{"compound": "Mg2CaSn2S5", "space_group": "I4/mmm", "system": "(100) surface, 8.0 Å film", "method": "PW91", "ionization energy [eV]": 4.6}
{"compound": "CdZn2Se3", "space_group": "P3m1", "system": "Cl on the Se site (next to 3 Cd and 1 Zn), 1 out of 12", "method": "DFT-LDA", "substitution energy [eV]": 0.4}
{"compound": "SnO2", "space_group": "P3_221", "system": "(0001) facet, 6.3 Å thin film", "method": "DFT (PBEsol)", "ionization energy [eV]": 7.8, "measured": "SnO2 (P42/mnm): ionisation energy 7.9 eV"}
{"compound": "delta-GaSe", "space_group": "P6_3mc", "method": "vdW-DF2", "theoretical smallest direct gap [eV]": 0.682, "measured": "GaSe (P63mc): band gap 3.5 eV (film, 1 layer, 77 K, scanning tunnelling spectroscopy)"}
{"compound": "ordered Sc0.5In0.5N", "space_group": "R-3m", "system": "(10-10) facet, 3.8 Å thin film", "method": "DFT (PBEsol)", "mean distance to the nearest neighbour [Å]": 2.121, "distance between the film's outermost nuclei [Å]": 2.380, "shortest distance between two atoms [Å]": 2.051}
{"compound": "HfNBr", "system": "neutral missing Hf atom in a sheet, 24-atom simulation cell", "method": "PW91", "remark": "doubtful", "work function [eV]": 6.6}
{"compound": "In2GaSe2S", "space_group": "Cm", "system": "nanosheet, 2-layer-thick film", "method": "PBE+D3", "remark": "doubtful", "ionization energy [eV]": 5.5}
{"compound": "CdMnCl4", "space_group": "P2/m", "system": "nanosheet, 2-layer-thick film", "method": "rev-vdW-DF2", "electron affinity [eV]": 4.7}
{"compound": "W2MoGeSi5", "space_group": "Cm", "method": "DFT (r2SCAN)", "shortest distance between two atoms [Å]": 2.575}
{"compound": "BiSbO4", "space_group": "Cmmm", "system": "(010) surface, 3.7 Å film", "method": "DFT (PBE)", "surface energy [J/m2]": 0.7}
{"compound": "KO3Br", "space_group": "R3m", "system": "(11-20) facet, 5.9 Å thin film", "method": "DFT (r2SCAN)", "surface energy [J/m2]": 0.2}
{"compound": "fcc Au", "method": "WC+SOC", "density of states within about 0.2 eV of the Fermi level [states/eV per atom]": 0.302, "mean Fermi velocity [10⁵ m/s]": 12.79}
{"compound": "GaAl5N3As3", "space_group": "P3m1", "system": "Se on the As site (next to 4 Al), 1 out of 12", "method": "DFT (r2SCAN)", "lattice constant a [Å]": 3.573, "lattice constant c [Å]": 17.38, "mean distance from the doped site to its 4 nearest neighbours [Å]": 2.473, "change in volume per atom [%]": 0.438}
{"compound": "NbSiC2", "space_group": "R3m", "system": "(11-20) facet, 9.6 Å thin film", "method": "PET-OMat-S (machine-learned potential)", "surface energy [J/m2]": 1.7}
{"compound": "ordered Zr0.5Hf0.25Ti0.25O2", "space_group": "Immm", "method": "LDA+U", "remark": "doubtful: it includes the strain energy of another functional's geometry", "energy of mixing from ZrTiO4 and ZrHfO4 in the Cmmm structure [meV/atom]": 2.774}
{"compound": "Ni3Al4", "space_group": "C2/m", "method": "MEAM (force field)", "remark": "doubtful: it relaxed to a cell whose proportions differ from the given one's by over 8%", "bulk modulus [GPa]": 114}
{"compound": "ordered Cd0.2Zn0.8Se0.6Te0.4", "space_group": "R3m", "method": "PET-OMAD-S+D3(BJ) (machine-learned potential)", "energy of formation [eV/atom]": -0.4}
{"compound": "ordered In0.5Ga0.5Se", "space_group": "P3m1", "system": "nanosheet, 1L", "method": "optB86b-vdW", "remark": "doubtful", "electron affinity [eV]": 4.6}
{"compound": "ordered SnS1.5Se0.5", "space_group": "Cm", "system": "nanosheet, 4-layer-thick film", "method": "r²SCAN+D3(BJ)", "remark": "doubtful", "hole mass (harmonic mean over directions) [m_e]": 0.480}
{"compound": "CsCl-type FeRh", "method": "DFT (PBE)", "remark": "doubtful", "density of states within about 0.4 eV of the Fermi level [states/eV per atom]": 0.876, "spin polarisation near the Fermi level [%]": -70.13}
{"compound": "LaMnSi", "space_group": "P4/nmm", "method": "CHGNet 0.3.0 (machine-learned potential)", "volume [Å³/atom]": 21}
{"compound": "chalcopyrite CdGeP2", "system": "In on the Cd site, 1 out of 8", "method": "DFT (PBE)", "remark": "doubtful: it includes the strain energy of another functional's geometry", "substitution energy [eV]": 0.5}
{"compound": "ZnZr2PdIn", "space_group": "Cmmm", "method": "DFT (PBE)", "density of states within about 0.4 eV of the Fermi level [states/eV per atom]": 0.640}
{"compound": "face-centered cubic Ni", "method": "DFT-LDA", "net moment [μB/atom]": 0.6, "measured": "saturation moment per atom 0.62 μB (ground state)"}
{"compound": "ordered Al0.75In0.25P0.25As0.75", "space_group": "Pmm2", "method": "PET-OMAD-S (machine-learned potential)", "shear modulus (Hill average) [GPa]": 33.66, "Young's modulus (Hill average) [GPa]": 86.48, "energy of mixing from In4PAs3 and Al4PAs3 in the Pmm2 structure [meV/atom]": 9.489, "Poisson's ratio (Hill average)": 0.284, "Vickers hardness (empirical estimate) [GPa]": 5.083, "longitudinal speed of sound in a polycrystal [km/s]": 5.288}
{"compound": "Ag2CuAl2", "space_group": "Immm", "system": "(010) surface, 5.9 Å film", "method": "DFT (PBEsol)", "density of states within about 0.2 eV of the Fermi level [states/eV per atom]": 0.431}
{"compound": "h-MgO", "space_group": "P63/mmc", "system": "(11-20) surface, 5.3 Å film", "method": "DFT-LDA", "remark": "doubtful: it includes the strain energy of another functional's geometry", "surface energy [J/m2]": 1.5, "measured": "MgO (phase not stated): surface energy 1.2 J/m² (single crystal, 77 K, approximate mean effective surface energy to initiate cleavage, pre-cracked and tested at -196 C, double-cantilever beam cleavage)"}
{"compound": "Ta4Fe4Bi3Sb", "space_group": "P-43m", "method": "rSCAN", "volume [Å³/atom]": 18}
{"compound": "CsKSnCl6", "space_group": "F-43m", "system": "(110) surface, 3.7 Å film", "method": "PBE0@PBE", "theoretical band gap [eV]": 5.1}
{"compound": "Ga4PAsSb2", "space_group": "Cm", "method": "DFT (PBEsol)", "theoretical smallest direct gap [eV]": 0.168}
{"compound": "L10 TiAl", "system": "(110) facet, 11.9 Å thin film", "method": "DFT (PBE)", "remark": "doubtful: it includes the strain energy of another functional's geometry", "surface energy [J/m2]": 1.6}
{"compound": "Fe3Co", "space_group": "Cmmm", "system": "(010) facet, 5.9 Å thin film", "method": "MEAM (force field)", "surface energy [J/m2]": 2.3}